Simulation summary

When the neutral Cu vacancy in monoclinic Mo<sub>2</sub>Cu<sub>3</sub>AgTe<sub>8</sub> (space group C2) is calculated with r2SCAN, the change of the net moment by a vacancy is 0.00 μB. When a (210) slab of tetragonal Ga<sub>4</sub>InRh<sub>4</sub>Li (space group P4/m) is calculated with r2SCAN+rVV10, the work function is 3.89 eV. We ran r2SCAN on cubic Zr<sub>4</sub>ON<sub>3</sub> (space group Pm-3m) and found that its shear modulus is 137 GPa and its Young's modulus is 348 GPa. When TaW3C3 (space group R3m) (no spin) is calculated with r2SCAN, the density is 15.91 g/cm³, the cohesive energy is 7.89 eV/atom and the states at Fermi level is 0.442 per eV per atom. We ran r2SCAN+DMFT at 600 K with a fixed double counting, paramagnetic on half-Heusler MnIrSb (space group F-43m) (double counting: fixed, kelvin: 600) and found that its paramagnet's gap by DMFT is 0.0 eV, its paramagnet's largest lasting local moment along one axis by DMFT is 3.54 μB and its largest instantaneous local moment along one axis by DMFT is 3.72 μB. We ran r2SCAN+U+rVV10 on tetragonal W<sub>8</sub>Ca<sub>7</sub>TlO<sub>32</sub> (space group P-4) and found that its volume is 12.9 Å³/atom. We ran r2SCAN on a (11-23) slab of rhombohedral Sc<sub>7</sub>O<sub>3</sub>N<sub>4</sub> (space group R3m) and found that its surface energy is 1.51 J/m2. We ran BEEF-vdW on interstitial H in orthorhombic NiScNd (space group Pnma) (remark: 4f moments left out) and found that its binding energy of one added H atom is 0.49 eV, its volume that one added H atom takes up is 2.7 Å³ and its change of the cell's net moment with one H atom added is 0.00 μB. We ran PBEsol on orthorhombic Al<sub>4</sub>Ca<sub>7</sub>Ge<sub>6</sub> (space group Cmmm) and found that its formation energy is -0.55 eV/atom. When triclinic CdNa<sub>8</sub>Sb<sub>2</sub>O<sub>10</sub> (space group P-1) is calculated with a learned potential, on a structure that the potential relaxed and DFT didn't, the volume by a learned potential, on a structure that it relaxed and DFT didn't is 12.04 Å³ per atom, the formation energy by a learned potential, on a structure that it relaxed and DFT didn't is -1.775 eV per atom and the energy above rivals by a learned potential, on a structure that it relaxed and DFT didn't is 19 meV per atom. When orthorhombic MoNbO<sub>4</sub> (space group Pbcn) is calculated with r2SCAN, the net magnetic moment is 0.00 μB/atom. We ran r2SCAN on trigonal Sn<sub>2</sub>HgCa<sub>6</sub>Te<sub>9</sub> (space group P-31m) and found that its net magnetic moment is 0.00 μB/atom. We ran r2SCAN on CoGe (space group P6/mmm) and found that its formation energy is -0.06 eV/atom. We ran r2SCAN+U on triclinic W<sub>4</sub>Mg<sub>3</sub>O<sub>16</sub> (space group P-1) and found that its bulk modulus is 100 GPa. We ran r2SCAN+rVV10 on CsLa2Y2Te5 (space group P63/mmc) and found that its net magnetic moment is 0.00 μB/atom. We ran PBEsol on A15 V<sub>3</sub>Sb (space group Pm-3n) and found that its volume is 14.4 Å³/atom. In the lab, it shows a volume of 15.07 Å³/atom (diffraction). We ran r2SCAN on the neutral Ni vacancy in orthorhombic PdNiV (space group Pmmn) and found that its change of the net moment by a vacancy is 0.36 μB. When monoclinic ordered Mg<sub>0.5</sub>Cd<sub>0.5</sub>Te (space group P2/m) is calculated with r2SCAN, the volume is 35.2 Å³/atom. We ran r2SCAN on a (110) slab of rutile magnesium difluoride and found that its adsorption energy of CO by the try's functional is -0.44 eV and its length of the adsorbed CO's bond is 1.120 Å. We ran r2SCAN+rVV10 on CdZn2Be2S5 (space group P21) and found that its shear modulus is 39 GPa and its Young's modulus is 102 GPa. When CsRb2 (space group Fd-3m) is calculated with r2SCAN, the shear modulus is 1 GPa and the Young's modulus is 3 GPa. We ran HSE06 on tetragonal ThBi<sub>2</sub>O<sub>4</sub>Te (space group P4/mmm) and found that its calculated least direct gap is 1.31 eV, its calculated band gap with spin-orbit coupling is 0.00 eV and its density is 9.68 g/cm³. We ran HSE06 on trigonal AlGaBe<sub>3</sub>Si<sub>6</sub>O<sub>18</sub> (space group P-31c) and found that its calculated least direct gap is 7.03 eV. When Ho2Ti2O7 (space group Fd-3m) is calculated with HSE06, the volume is 11.5 Å³/atom.